Simulation summary

PtAl2 (space group Fm-3m), on the lattice of PtSn2 | rSCAN | calculated band gap: 0.00 eV
breithauptite (NiSb) (space group P63/mmc) | r2SCAN (remark: without LO-TO splitting) | highest zone-center phonon: 259 cm-1
WGeSi (space group I4mm) | r2SCAN | lowest optical phonon at the zone centre (negative if imaginary): 184.9 cm⁻¹
Ti₂In intermetallic (space group I4/mmm), with the lattice vectors of Ti₂Cd | PBEsol | resistivity times mean free path, ρλ (in the basal plane): 7.363 10⁻¹⁶ Ω m² | resistivity times mean free path, ρλ (along c): 15.14 10⁻¹⁶ Ω m²
rock-salt SrS (space group Fm-3m), under an applied pressure of 4 GPa | PBE | bulk modulus: 65 GPa [measured: SrS (Fm-3m) at ambient pressure: bulk modulus 58 GPa (powder)]
AlB2-type LuB₂ (space group P6/mmm) | LDA (VWN) | density of states within about 0.2 eV of the Fermi level: 0.291 states/eV per atom | mean Fermi velocity: 6.824 10⁵ m/s
AlBN2 (space group P3m1), -2.4% biaxial strain in the (10-10) plane | PBE | volume: 8.2 Å³/atom
rock-salt ZrN | PBEsol | formation energy: -1.93 eV/atom [measured: formation enthalpy -365.5 kJ/mol (298 K)]
thallium tantalum selenide (Tl₃TaSe₄) (space group I-43m) | LDA (remark: doubtful: it includes the strain energy of another functional's geometry) | formation energy: -0.44 eV/atom
Hf2N2S (space group P-3m1) | PET-OMAD-S (machine-learned potential) | mean lattice thermal conductivity at 300 K: 14.04 W/(m K) | lattice thermal conductivity across the c axis at 300 K: 17.41 W/(m K) | lattice thermal conductivity along the c axis at 300 K: 7.313 W/(m K) | mean lattice thermal conductivity at 300 K with a single isotope of each element: 14.26 W/(m K)
zinc-blende GaSb, ε_biax = +2.4% in the (001) plane, all other strains zero | PET-OMAD-S (machine-learned potential) | energy relative to the unstrained cell: 10.30 meV/atom | mean in-plane stress, positive in tension: 2.306 GPa
hafnium zirconium nitride (HfZrN₂) (space group P-6m2) | PBEsol (remark: doubtful) | mean Fermi velocity: 4.767 10⁵ m/s